Formula, Symmetry, System, Method, Remark, Result, observed
half-Heusler CuMgSb, F-43m, +1.5% biaxial strain in the (001) plane, r2SCAN, -, atomic volume 20.1 Å³/atom, unstrained CuMgSb (F-43m): volume = 19.55 Å³/atom (diffraction)
Nb5Mn2, I4/mmm, -, r2SCAN, -, magnetic moment per atom 0.79 μB/atom, -
NiSbO4, I4_1md, on the lattice of NiPO4, HSE06, -, maximum spin magnetic moment on a single atom 0.925 Bohr magnetons, -
AuYO2, P6_3/mmc, -1.5% uniaxial strain along [11-20], PET-OMAD-S+D3(BJ) (machine-learned potential), -, strain energy 1.798 meV/atom; uniaxial tensile stress (negative in compression) -2.366 GPa, -
MoV2TaO6, R3, -, PBEsol, -, "near-Fermi-level density of states (DOS, window half-width ≈ 0.2 eV) 0.369 states/eV per atom; spin polarisation near the Fermi level 68.28 %; maximum spin magnetic moment on a single atom 1.336 Bohr magnetons", -
Ti2TaNi, P4/mmm, -, MACE-MPA-0 (machine-learned potential), doubtful: it relaxed to a cell whose proportions differ from the given one's by over 8%, softest optical mode frequency at q = 0 (negative if unstable) 124.3 cm^-1, -
SnCs2F4I2, I4/mmm, -, PET-MAD-S 1.6+D3(BJ) (machine-learned potential), -, formation energy -2.40 eV/atom, -
Ni3Pt4RuSi4, Pm, -, PBEsol, -, formation energy -0.66 eV/atom, -
TlGaFe6, P4/mmm, -0.75% biaxial strain in the (001) plane, PBEsol, -, "near-Fermi-level density of states (DOS, window half-width ≈ 0.2 eV) 0.460 states/eV per atom; spin polarisation near the Fermi level -43.37 %; maximum spin magnetic moment on a single atom 2.394 Bohr magnetons; magnetocrystalline anisotropy energy (MAE, easy axis positive) 0.077 meV/atom; uniaxial magnetocrystalline anisotropy constant K_u (positive for easy axis) 0.985 MJ/m³; μ_orb of the most magnetic element 0.063 Bohr magnetons", -
LiNO3, R-3c, "+1.5% uniaxial strain along [1-100], other dimensions held", PBEsol, -, calculated bandgap energy 3.04 eV, -
HfOS, P213, -3% uniaxial strain along [001], PBEsol, -, ε(0) 16.2, -
SnRuLa3, Pm-3m, -, PBEsol, -, Poisson's ratio (Voigt–Reuss–Hill average) 0.295; polycrystalline longitudinal elastic wave velocity v_l 3.765 km/s; v_t (polycrystal) 2.031 km/s; Debye temperature derived from elastic moduli 215.1 K, -
Ga2In4P5As, P3m1, "+4.5% uniaxial strain along [1-100], other dimensions held", r2SCANh, -, calculated bandgap energy 0.71 eV, -
LiCaCl3, Cmc21, +2.25% shear strain between [001] and [010], HSE06+BSE, -, exciton binding energy (lowest direct state) 1.134 eV; energy of the first bright exciton 5.996 eV; real part of the complex refractive index at 589 nm with excitonic effects 1.884, -
Hg2Cd2MgTe5, C2/m, at 2 GPa, r2SCAN, -, longest Cd bond length in the first coordination shell 3.060 Å; relative volume change -3.669 %, -
antiperovskite SnBa3O, -, +1.5% biaxial strain in the (001) plane, HSE06, -, calculated bandgap energy 0.00 eV, -